Calculated properties

| Compound | Symmetry | Method | Result | experiment |
|---|---|---|---|---|
| Pd4S | I41/amd | r²SCAN+rVV10 | formation energy -0.10 eV per atom | Pd4S (P-421c): formation enthalpy -69.036 kJ/mol (298 K) |
| PbCl4 | I-43m | DFT (PBE) | net magnetic moment 0.00 μB per atom | - |
| CaV2O4 | Fddd, no. 70 | r²SCAN+U | largest atomic moment 1.55 μB; magnetisation 0.00 T; lead of parallel spins over the best other order -2 meV per magnetic atom | CaV2O4 (antiferromagnetic low-temperature phase, P21/c): ordered moment 1.06 μB (for V, neutron powder diffraction) |
| K2HgTe2 | Ibam, no. 72 | r2SCAN meta-GGA | density 4.57 g/cm³; energy above competing phases -44 meV/atom; cohesive energy 2.25 eV/atom | - |
| LaCrSbO6 | C2/c, no. 15 | r²SCAN+U | density 5.65 g/cm³; energy above competing phases 23 meV/atom | - |
| Sr2CdUO6 | P21/c | HSE06 hybrid DFT | theoretical band gap 3.86 eV | - |
| KTaN2 | P212121, no. 19 | r²SCAN+rVV10 | volume 18.2 Å³ per atom | - |
| K2ZnS2 | Ibam, no. 72 | an optimally tuned hybrid (PBE-based, with a spin-orbit correction) | theoretical excess of the least direct gap over the band gap, by the optimally tuned hybrid 0.00 eV | - |
| BaB2OF6 | C2, no. 5 | DFT (PBE) | theoretical least direct gap 6.26 eV | - |
| epsilon-MoO3 | - | r2SCAN meta-GGA | density 4.60 g/cm³; energy above competing phases 28 meV/atom; cohesive energy 5.58 eV/atom | MoO3 (molybdite, orthorhombic, Pnma): density 4.692 g/cm³ (294 K); MoO3 (rhombic, Pnma): cohesive energy 5.5367 eV per atom (0 K) |
| MnVO4 | P-1 | r²SCAN+U | theoretical least direct gap 1.35 eV | - |
| Ce2Mn2Co15 | R-3m, no. 166 | r2SCAN meta-GGA | formation energy -0.07 eV per atom | - |